Computed values

CuAu-ordered InGaSb2 (space group P-4m2) by revPBE → calculated VBM–CBM gap 0.00 eV; vs lab value: Ga0.5In0.5Sb (alloy, F-43m): band gap = 0.34 eV
smithsonite (zinc carbonate) by PET-MAD-S 1.6 (machine-learned potential) → frequency of the lowest Γ-point optical mode (negative values denote imaginary frequencies) 144.0 cm⁻¹
B2 TiNi (space group Pm-3m), at 9 GPa by PBEsol → V/N 12.5 Å³ per atom; vs lab value: TiNi (P21/m) at ambient pressure: volume = 13.70 Å³/atom (diffraction)
Co₃Ir (space group P4/mmm), in the unit cell of Co₃Cu by PBEsol (remark: doubtful) → net magnetization 0.98 μ_B/atom
PtPd₂NiSi₄ (space group Pm), +2% axial strain in the [010] direction by PBEsol → density of electronic states g(E) within roughly 0.2 eV on either side of the Fermi level 0.256 states/eV per atom, E_strained − E_unstrained 1.690 meV/atom, uniaxial stress (+ tensile, − compressive) 2.100 GPa
infinite-layer CaCuO₂ by CHGNet 0.3.0 (machine-learned potential) → incompressibility 103 GPa; vs lab value: bulk modulus = 96 GPa
ordered LaSb₀.₂₅As₀.₇₅ (space group Pm3̄m) by PBE → ρ 6.011 g/cm^3, average nearest-neighbor distance ⟨dNN⟩ 3.146 Å, unit cell dimension a 6.293 Å, mean distance d_avg of the 6 nearest atoms from the As site 3.146 Å
Li4CoAuIn2 (space group R3m) by MACE-MPA-0 (machine-learned potential) → elastic stiffness coefficient c44 22.72 GPa
RuIr₃O₈ (space group R3̄), +3% (112̄0) biaxial strain, out-of-plane dimension fixed by PBE → E_strained − E_unstrained 33.88 meV/atom, average in-plane normal stress (+ tensile, − compressive) 17.39 GPa
magnesium hydride (space group P4₂/mnm), at 16 gigapascals by HSE06@PBE → calculated VBM–CBM gap 4.98 eV
monoclinic zirconia by GLLB-SC (remark: doubtful) → hole effective mass mh* harmonically averaged over directions 3.961 mₑ
double perovskite Cs₂NaBiF₆ by SevenNet-l3i5 (machine-learned potential) (remark: without LO-TO splitting) → ω_max(Γ) 431 cm⁻¹
Ca₂CdSnF₈ (space group P4mm) by PET-MAD-S 1.6+D3(BJ) (machine-learned potential) → E_form -3.18 eV per atom
In₄NAs₃ (space group R3m) by GFN1-xTB (tight binding) → V/N 24.6 Å³ per atom
In₂GaAs₃ (space group P3m1), (0001) biaxial strain, ε = +4.5% by PET-OMat-S+D3(BJ) (machine-learned potential) → V/N 28.5 Å³ per atom
lutetium oxide (space group P4̄m2) by LDA+U → calculated VBM–CBM gap 1.09 eV; vs lab value: Lu2O3 (cubic, Ia-3): band gap = 5.8 eV